First-principles data

Calculations on t-tellurium ((10$\bar{1}$0) in-plane biaxial strain of +1.5%, no out-of-plane cell relaxation) with PET-OMAD-S (machine-learned potential) yield a strain energy per atom of 4.395 meV/atom and an average of the two in-plane principal stresses (tension taken as positive) of 1.306 GPa. Calculations on GeZrO$_4$ in P$\bar{4}$m2, no. 115 with PBE yield an effective mass of electrons of 0.26 m_0. Calculations on PtCu in Cmmm with PBE yield a cell volume per atom of 14.1 Å^3/atom. Calculations on GaHfTaO$_6$ in P4$_2$nm, no. 102 (under an applied pressure of 7.5 GPa) with PBE yield an effective mass of electrons of 0.80 m_0. Calculations on Ti$_2$N$_2$O in Cmc2$_1$, no. 36 with PBE yield a cell volume per atom of 16.7 Å^3/atom. Calculations on ordered WSe$_{1.25}$Te$_{0.75}$ in Cm, no. 8 ((100) in-plane biaxial strain of +1.6%) with r2SCAN0 yield a calculated electronic band gap of 1.67 eV. With PBE+U, we obtain for GdCoGa$_4$ in Cmcm, no. 63 a cell volume per atom of 17.5 Å^3/atom. Calculations on NbAl5 in R-3c with PET-OMat-S (machine-learned potential) (remark: without LO-TO splitting) yield a maximum zone-center phonon frequency (no LO-TO splitting) of 361 cm-1. Calculations on Au$_4$PbGeP$_4$ in Amm2, no. 38 with PBE yield a formation enthalpy of -0.08 eV atom⁻¹. Calculations on ordered Ga$_{0.5}$Al$_{0.5}$BAs$_2$ in Pmm2, no. 25 with rev-vdW-DF2 yield a cell volume per atom of 18.8 Å^3/atom. Calculations on an atomically thin sheet of MoReS$_4$ with PBE yield a cell parameter a of 3.141 Å, a lattice parameter b of 5.560 Å, a mean nearest-neighbor separation of 2.397 Å and an out-of-plane distance between the outermost atoms of 3.270 Å. Calculations on lanthanum yttriate in P3m1, no. 156 with PBEsol0 yield a calculated electronic band gap of 6.29 eV. With LDA (VWN), we obtain for ordered Hg$_{0.25}$Mg$_{0.75}$S$_{0.5}$Se$_{0.5}$ in Cmm2, no. 35 a calculated electronic band gap of 1.37 eV. With PBEsol, we obtain for CdZnC4N4S4 in I-4 (+1.2% uniaxial strain along [001]) an effective mass of electrons of 2.51 m_0. Experiment gives unstrained Ni3Fe (Pm-3m) a volume of 11.14 Å³/atom (diffraction). Calculations on Ni$_3$Fe in R$\bar{3}$m, no. 166 ((11$\bar{2}$0) in-plane biaxial strain of +1%) with PET-OMat-S (machine-learned potential) yield a cell volume per atom of 11.1 Å^3/atom. Experimentally, unstrained In2O3 (corundum (α), R-3c) has an optical gap of 3.7 eV. Calculations on corundum-type In2O3 in R-3c (+1.5% uniaxial strain along [11-20]) with PBE+D3(BJ) yield a calculated electronic band gap of 1.06 eV. Calculations on RuIrCo in P3m1, no. 156 (under an applied pressure of 3 GPa) with PBEsol yield a cell volume per atom of 12.6 Å^3/atom. Calculations on L10 TiGa ((001) in-plane biaxial strain of -1.2%) with PBEsol (remark: without LO-TO splitting) yield a maximum zone-center phonon frequency (no LO-TO splitting) of 275 cm-1. Calculations on LaYSc$_2$O$_6$ in P4/mmm, no. 123 with r²SCAN yield an effective mass of electrons of 0.63 m_0. Calculations on Ga2GeSiO7 in Cm with LDA yield a calculated electronic band gap of 2.41 eV. With AM05, we obtain for HfTa3C4 in Pm-3m (on the lattice of Ta3NbC4) a bulk modulus B of 360 GPa. With LDA, we obtain for ScInN2 in P4/mmm a bulk modulus B of 202 GPa. Experiment gives Sr2CuWO6 (I4/m) an ordered moment of 0.57 μB (for Cu, 3 K, high-flux neutron powder diffraction). Calculations on Sr2CuWO6 in I4/m with AM05 yield a largest on-site spin moment of 0.454 μ_B. As measured, Ag (Fm-3m) has a density of 10.49 g/cm³ (cubic) and a = 4.09 Å (fcc). With PBE, we obtain for metallic silver a theoretical density of 10.06 g/cm^3, a mean nearest-neighbor separation of 2.931 Å, a cell parameter a of 4.146 Å and a ⟨d$_{NN}$⟩ (Ag site, 12-fold coordination) of 2.931 Å.